Calculated properties

A (110) film of W (about 11 Å thick) was studied in PBE, where its work function equals 4.78 eV.
A sheet of MoSeTe (P-3m1) (4 layers) was studied in PET-OMat-S+D3(BJ) (machine-learned potential), where its cleavage energy equals 0.63 J/m².
Within LDA, TiGeSi (P2/c) is found to have a density of states within about 0.4 eV of the Fermi level of 0.371 states/eV per atom.
Within PBEsol, HfZr2N3 (P-3m1) is found to have a formation energy of -1.98 eV per atom.
When SiC (F-43m) is measured, the formation enthalpy is -62.7 kJ/mol (3C, 298 K). 3C-SiC (F-43m) was studied in PBE+D3 (remark: doubtful: it includes the strain energy of another functional's geometry), where its formation energy equals -0.29 eV per atom.
Within r2SCAN+rVV10, Ta_Ti in TiSiO4 (Cmmm) (1 in 4) (remark: doubtful: it includes the strain energy of another functional's geometry) is found to have a substitution energy of 1.07 eV.
Within PBE, a (010)-oriented surface of TiPtSi2 (Pmc21) (14.0 Å film) is found to have a surface energy of 1.29 J/m².
A (11-20)-oriented surface of hexagonal LiO (7.9 Å film) was studied in PBE, where its mean distance to the nearest neighbour equals 1.752 Å, its distance between the film's outermost nuclei equals 6.341 Å and its shortest distance between two atoms equals 1.545 Å.
Measurements on ZnO (P63mc) find an electron affinity of 4.2 eV (approximate value). A (110)-oriented surface of rock salt ZnO (6.1 Å film) was studied in PBE, where its electron affinity equals 5.21 eV.
A sheet of ordered W0.5Mo0.5S2 (Cm) (1 layer) was studied in r2SCAN+D3(BJ), where its electron effective mass equals 0.38 electron masses.
The (001) surface of PdNi5 (P2/m) (18.3 Å film) was studied in PBEsol, where its density of states within about 0.2 eV of the Fermi level equals 1.727 states/eV per atom, its spin polarisation near the Fermi level equals -79.78 % and its largest spin moment on one atom equals 0.755 μB.
Within PBE, As substituting for Si (10-fold site) in RuPdSi4 (R-3m) (1 in 16) is found to have a substitution energy of 0.40 eV.
Within PBEsol, the (11-20) surface of CuGaS2 (P3m1) (3.7 Å film) is found to have an ionization energy of 5.53 eV.
Neutral V_In (next to 1 In, 1 S and 2 Te) in a sheet of ordered InTe0.25Se0.25S0.5 (32-atom cell, from the pure elements) was studied in SevenNet-0 (machine-learned potential), where its formation energy equals 1.28 eV.
A sheet of ordered Bi2S0.5Se2.5 was studied in PBE, where its computed widest gap near the Fermi level equals 1.014 eV and its computed gap between filled and empty levels equals 1.014 eV.
InGa2N3 (P63mc) was studied in r2SCAN, where its lattice constant a equals 3.303 Å and its lattice constant c equals 16.25 Å.
Si_N in ordered Sc0.5Ga0.5N (R-3m) (1 in 14) was studied in HSE06, where its computed widest gap near the Fermi level equals 0.828 eV and its computed gap between filled and empty levels equals 0.000 eV.
Within r2SCAN, a sheet of ordered WTe0.75Se1.25 (remark: doubtful: it includes the strain energy of another functional's geometry) is found to have a formation energy of -0.38 eV per atom.
PbGe (F-43m) was studied in PBE, where its lattice constant a equals 6.446 Å, its density equals 6.940 g/cm³, its mean distance to the nearest neighbour equals 2.791 Å and its shortest distance between two atoms equals 2.791 Å.
A sheet of InS was studied in HSE06, where its electron affinity equals 4.27 eV.
Within PBE, Lu3AlO6 (R-3) is found to have a hole mass (harmonic mean over directions) of 2.042 m_e.
Neutral Hf_i in ordered Zr0.5Hf0.5TaN (P4mm) (24-atom cell) was studied in PBEsol, where its largest shift of a host atom equals 2.408 Å.
Measurements on NiB (Cmcm) find a formation enthalpy of -46 kJ/mol (quoted from thermochemical reference data). NiB (Cmcm) was studied in PBEsol (remark: doubtful: it includes the strain energy of another functional's geometry), where its formation energy equals -0.30 eV per atom.
P_Ge in Si3CGe2 (Imm2) (10% P) was studied in PBEsol, where its density of states within about 0.4 eV of the Fermi level equals 0.113 states/eV per atom.